Sr2TiSnO6 (I4/m); DFT (r2SCAN) (remark: without LO-TO splitting); highest phonon wavenumber at q = 0 (without LO–TO splitting): 806 cm^-1
Ti4C3N (Pm-3m); DFT (PBEsol) (remark: without LO-TO splitting); highest phonon wavenumber at q = 0 (without LO–TO splitting): 604 cm^-1
ordered Cd0.75Hg0.25S0.75Te0.25 (R3m); PET-OMAD-S (machine-learned potential) (remark: without LO-TO splitting); highest phonon wavenumber at q = 0 (without LO–TO splitting): 264 cm^-1
Cs2YSbTe4 (P2/m); DFT (PBEsol) (remark: without LO-TO splitting); highest phonon wavenumber at q = 0 (without LO–TO splitting): 167 cm^-1
Hf-Cr-Mn compound Hf2CrMn3 (R-3m), [1-100] axis strained uniaxially by +1.5%; DFT (PBEsol) (remark: without LO-TO splitting); highest phonon wavenumber at q = 0 (without LO–TO splitting): 348 cm^-1
Zr-Ru-Pd-Ga compound ZrRuPdGa (I-4m2); PET-OMat-S (machine-learned potential) (remark: without LO-TO splitting); highest phonon wavenumber at q = 0 (without LO–TO splitting): 213 cm^-1
LiHF (C2/m); PBEsol+D4 (remark: without LO-TO splitting); highest phonon wavenumber at q = 0 (without LO–TO splitting): 4116 cm^-1
NaHHfF6 (P1); hybrid DFT (HSE06) (remark: without LO-TO splitting); highest phonon wavenumber at q = 0 (without LO–TO splitting): 2216 cm^-1
WZr2S3Se3 (P3m1); GFN1-xTB (tight binding) (remark: doubtful: it relaxed to a cell whose proportions differ from the given one's by over 8%; without LO-TO splitting); highest phonon wavenumber at q = 0 (without LO–TO splitting): 293 cm^-1
TiAl (Pnma); DFT (PBEsol) (remark: without LO-TO splitting); highest phonon wavenumber at q = 0 (without LO–TO splitting): 362 cm^-1
KAlSbH (R3m); PBEsol+D4 (remark: without LO-TO splitting); highest phonon wavenumber at q = 0 (without LO–TO splitting): 1555 cm^-1
Ba-Ca-Zn-Bi compound BaCaZnBi2 (Cmc2_1), (001)-plane biaxial strain: +0.5%; DFT (r2SCAN) (remark: without LO-TO splitting); highest phonon wavenumber at q = 0 (without LO–TO splitting): 214 cm^-1
Ta-Pt compound TaPt2 (Immm), strained +1.2% in shear between [100] and [010]; DFT (PBEsol) (remark: without LO-TO splitting); highest phonon wavenumber at q = 0 (without LO–TO splitting): 173 cm^-1
Ti4CO (P2/m); DFT (r2SCAN) (remark: without LO-TO splitting); highest phonon wavenumber at q = 0 (without LO–TO splitting): 645 cm^-1
wolframite-type MgMoO4 (P2/c), at 2 GPa; r²SCAN+D3(BJ) (remark: without LO-TO splitting); highest phonon wavenumber at q = 0 (without LO–TO splitting): 917 cm^-1
MgNi2Al (P4/mmm), +1.5% uniaxial strain along [110]; DFT (PBEsol) (remark: without LO-TO splitting); highest phonon wavenumber at q = 0 (without LO–TO splitting): 330 cm^-1
BaLaSi2Ge2 (P-3m1); DFT (PBEsol) (remark: without LO-TO splitting); highest phonon wavenumber at q = 0 (without LO–TO splitting): 300 cm^-1
niobium gold carbide Nb2AuC (R-3m), (10-10)-plane biaxial strain: +1.5%; hybrid DFT (HSE06) (remark: without LO-TO splitting); highest phonon wavenumber at q = 0 (without LO–TO splitting): 671 cm^-1
gold oxide AuO (P4_2/mmc); vdW-DF (remark: without LO-TO splitting); highest phonon wavenumber at q = 0 (without LO–TO splitting): 395 cm^-1
wurtzite CdSe (P63mc), +2% biaxial strain in the (10-10) plane, other dimensions held; HSEsol (remark: without LO-TO splitting); highest phonon wavenumber at q = 0 (without LO–TO splitting): 177 cm^-1
aluminum boride AlB2 (P6/mmm), [0001] axis strained uniaxially by +1%; DFT (r2SCAN) (remark: without LO-TO splitting); highest phonon wavenumber at q = 0 (without LO–TO splitting): 1003 cm^-1 [experiment: unstrained AlB2 (hexagonal AlB2-type, P6/mmm): highest zone-centre phonon = 980 cm⁻¹ (Raman scattering)]
CaAg2SeTe (P3m1); DFT (PBEsol) (remark: without LO-TO splitting); highest phonon wavenumber at q = 0 (without LO–TO splitting): 182 cm^-1
PSF3 (Pmn2_1), external pressure of 0.5 GPa; PET-MAD-S 1.6+D3(BJ) (machine-learned potential) (remark: without LO-TO splitting); highest phonon wavenumber at q = 0 (without LO–TO splitting): 945 cm^-1
CoCN2 (P63/mmc); hybrid DFT (HSE06) (remark: without LO-TO splitting); highest phonon wavenumber at q = 0 (without LO–TO splitting): 2047 cm^-1